In2Ga3P5 [I-4m2], (100) surface, 4.0 Å film by DFT (r2SCAN) -> E_surf 0.6 J/m2
MgZr3Rh4 [R-3m, No. 166], neutral missing Mg atom (VMg), relative to the pure elements, supercell of 32 atoms by DFT (PBEsol) -> E_f 2.1 eV
Zr2TaSe2S3Te [Cm, No. 8] by rev-vdW-DF2 (remark: doubtful: it includes the strain energy of another functional's geometry) -> ΔH_f -1.3 eV per atom
PdAl3 [Pnma], (100) surface, 10.1 Å film by DFT (LDA) (remark: doubtful: it includes the strain energy of another functional's geometry) -> E_surf 1.6 J/m2
BaZn2Ga5 [Immm] by r2SCAN+SOC (remark: doubtful: it includes the strain energy of another functional's geometry) -> ΔH_f -0.2 eV per atom
BeGeSb2 [I-42d, No. 122], (110) face, 8.2 Å thick film by MS-B86bl (remark: doubtful: it includes the strain energy of another functional's geometry) -> E_surf 0.7 J/m2
TiAl7 [C2/m], Ta substituting for Ti, 1 in 9 by DFT (PBEsol) -> substitution energy 0.2 eV
MgCd3S2Te2 [Cm, No. 8] by DFT (PBEsol) -> ΔH_f -0.6 eV per atom
Sc2Mn3Zn2Cd2 [Fmm2] by hybrid DFT (HSE06) -> ΔH_f 0.5 eV per atom
Cs4IrSO3 [Cm, No. 8] by DFT (PBEsol) (remark: doubtful: the cell and its end members may not have kept one structure) -> energy of mixing ΔE_mix (reference states: Cs4IrO4 and Cs4IrS4, both in space group C2/m) 5.718 meV atom⁻¹
Ca5PdAu4, (110)-oriented film, thickness ~8 Å, Li replacing the outermost Au atoms by optPBE-vdW -> electronic DOS in a window of about ±0.2 eV centered on the Fermi energy 0.821 states/eV per atom
CoGe [Pnma, No. 62] by HISS -> calculated band gap E_g 0.0 eV; vs measured: CoGe (P213): band gap = 0 eV (metallic, no gap)